- Pb₂SnNb₃O₉ [P3̄m1, No. 164], -1.6% biaxial strain in the (0001) plane: PET-OMAD-S (machine-learned potential) energy relative to the unstrained cell 3.052 meV/atom, mean in-plane stress, positive in tension -2.250 GPa
- SrCu₂As₂ [P3̄m1, No. 164]: DFT (PBEsol) energy of formation -0.41 eV per atom
- ZrTaNb₂N₄ [P4/mmm, No. 123], on the lattice of TiTaNb2N4: DFT (PBEsol) density of states within about 0.2 eV of the Fermi level 0.410 states/eV per atom
- WMo₂ReS₈ [P3m1, No. 156], +2% biaxial strain in the (0001) plane: PBE+D3(BJ) net moment 0.05 μB per atom
- ScZnAlO₄ [R3m, No. 160], -2.4% biaxial strain in the (0001) plane: PW91 (remark: doubtful) hole mass (harmonic mean over directions) 1.931 m_e
- CoPd₂Si₆ [Immm, No. 71]: DFT (LDA) density of states at the Fermi level 0.185 states/eV per atom
- LaCoO₃ [Imma, No. 74], spins ferromagnetic: rSCAN net moment 0.34 μB per atom [expt.: LaCoO3 (perovskite, pseudocubic): saturation moment per atom 0.7 μB (10 K, per Co, at 25 kOe in plane; epitaxial film, tensile-strained on SrTiO3/Si(100), SQUID magnetometry)]
- Sr₂Hg₂CTe [P6̄, No. 174]: PBE+D4 volume 26.7 Å³ per atom
- Ruddlesden-Popper Sr₂TiO₄ [I4/mmm, No. 139]: DFT (PBEsol) static permittivity 59.3 [expt.: static permittivity 37.4 (Ruddlesden-Popper n=1, ceramic, 300 K, dielectric measurement)]
- MgTiO₃ [R3m, No. 160]: vdW-DF-cx hole mass (harmonic mean over directions) 1.496 m_e
- Ba₂SnTiO₆ [Amm2, No. 38]: DFT (PBE) theoretical band gap 2.29 eV
- TiWCN [P3m1], -2% uniaxial strain along [0001]: DFT (LDA) theoretical band gap 0.00 eV